{"compound": "hexagonal Al2Nb", "space_group": "P6/mmm", "method": "PET-OMat-S (machine-learned potential)", "mean atomic volume [Å³ per atom]": 16.4}
{"compound": "tetragonal Ir3Fe", "space_group": "P4/mmm", "system": "+0.75% biaxial strain parallel to (001)", "method": "DFT-PBEsol", "mean atomic volume [Å³ per atom]": 13.5}
{"compound": "tetragonal Cu2RhMo", "space_group": "P4/mmm", "method": "DFT-HSE06", "remark": "doubtful: it relaxed to a cell whose proportions differ from the given one's by over 8%", "mean atomic volume [Å³ per atom]": 13.4}
{"compound": "tetragonal InHg2AgS4", "space_group": "I-42m", "method": "r²SCAN+D3(BJ)", "mean atomic volume [Å³ per atom]": 24.9}
{"compound": "orthorhombic SnKH", "space_group": "Ama2", "method": "DFT-r2SCAN", "mean atomic volume [Å³ per atom]": 27.7}
{"compound": "monoclinic Cd2ICl5", "space_group": "C2", "method": "DFT-HSE06", "mean atomic volume [Å³ per atom]": 40.3}
{"compound": "La2AuCuGe2", "space_group": "P-6m2", "method": "DFT-PBEsol", "mean atomic volume [Å³ per atom]": 22.3}
{"compound": "Rh3Pd3Zn3InGa2", "space_group": "Cmm2", "system": "at 4 GPa", "method": "DFT-r2SCAN", "mean atomic volume [Å³ per atom]": 14.0}
{"compound": "orthorhombic Al2TaW", "space_group": "Cmmm", "method": "DFT-r2SCAN", "mean atomic volume [Å³ per atom]": 15.9}
{"compound": "tetragonal In2BaO4", "space_group": "I4_1/amd", "measured": "In2BaO4 (P21/c): volume = 14.68 Å³/atom (diffraction)", "method": "r²SCAN+D3(BJ)-ATM", "mean atomic volume [Å³ per atom]": 16.0}
{"compound": "monoclinic Sn2GePb5", "space_group": "Pm", "system": "+1.5% biaxial strain parallel to (001)", "method": "DFT-PBEsol", "mean atomic volume [Å³ per atom]": 37.9}
{"compound": "rhombohedral Pt3SeS5", "space_group": "R3", "method": "r²SCAN+D3(BJ)", "mean atomic volume [Å³ per atom]": 19.0}
{"compound": "Fe6Al3VSi2", "space_group": "Cmmm", "system": "+1.6% uniaxial strain along [001]", "method": "HISS", "mean atomic volume [Å³ per atom]": 10.7}
{"compound": "hexagonal NiHfAs", "space_group": "P6_3/mmc", "method": "DFT-r2SCAN", "mean atomic volume [Å³ per atom]": 15.6}
{"compound": "CsCaSbCl6", "space_group": "P312", "method": "DFT-r2SCAN", "mean atomic volume [Å³ per atom]": 36.9}
{"compound": "ZrVC2", "space_group": "P63/mmc", "method": "BLYP", "mean atomic volume [Å³ per atom]": 11.3}
{"compound": "rhombohedral MgCN2 (magnesium cyanamide)", "space_group": "R-3m", "system": "-1.6% uniaxial deformation along [11-20]", "method": "DFT-HSE06", "mean atomic volume [Å³ per atom]": 10.8}
{"compound": "Pd3Au", "space_group": "I4/mmm", "method": "DFT-r2SCAN", "mean atomic volume [Å³ per atom]": 15.6}
{"compound": "2H-WSe2", "space_group": "P63/mmc", "measured": "volume = 20.15 Å³/atom (diffraction)", "method": "r²SCAN+rVV10", "mean atomic volume [Å³ per atom]": 20.8}
{"compound": "Sc6As3TeSe2", "space_group": "C2/m", "method": "DFT-PBEsol", "mean atomic volume [Å³ per atom]": 20.6}
{"compound": "trigonal Al2BPAs2", "space_group": "P3m1", "system": "-1% biaxial strain parallel to (0001)", "method": "DFT (LDA)", "mean atomic volume [Å³ per atom]": 18.4}
{"compound": "NaCO3", "space_group": "R-3c", "method": "DFT-PBEsol", "mean atomic volume [Å³ per atom]": 12.8}
{"compound": "orthorhombic CuPdCa", "space_group": "Imma", "method": "DFT-PBEsol", "mean atomic volume [Å³ per atom]": 17.3}
{"compound": "Sr2MnO2Cl2", "space_group": "I4/mmm", "method": "DFT-PBEsol", "mean atomic volume [Å³ per atom]": 17.6}
{"compound": "orthorhombic Ga2SrSe2Te2", "space_group": "Cccm", "method": "rev-vdW-DF2", "mean atomic volume [Å³ per atom]": 30.7}
{"compound": "cubic antiperovskite AuCa3N", "system": "-2.4% uniaxial deformation along [001]", "measured": "unstrained AuCa3N (Pm-3m): volume = 22.42 Å³/atom (diffraction)", "method": "DFT-r2SCAN", "mean atomic volume [Å³ per atom]": 21.9}
{"compound": "rhombohedral Ir3S8", "space_group": "R-3", "method": "mBEEF", "mean atomic volume [Å³ per atom]": 16.5}
{"compound": "AlB2-type HfB2", "space_group": "P6/mmm", "measured": "volume = 9.90 Å³/atom (diffraction)", "method": "SOGGA", "mean atomic volume [Å³ per atom]": 9.7}
{"compound": "tetragonal Bi2LaO4Br", "space_group": "P4/mmm", "method": "DFT (LDA)", "mean atomic volume [Å³ per atom]": 17.8}
{"compound": "hexagonal PtS2 (platinum disulfide)", "space_group": "P6_3mc", "measured": "PtS2 (P-3m1): volume = 18.26 Å³/atom (diffraction)", "method": "sX-LDA", "mean atomic volume [Å³ per atom]": 18.5}
{"compound": "cubic InCuNiHf", "space_group": "F-43m", "method": "WC", "mean atomic volume [Å³ per atom]": 15.3}
{"compound": "Ti2VSi2", "space_group": "P4/mbm", "method": "HISS", "mean atomic volume [Å³ per atom]": 14.1}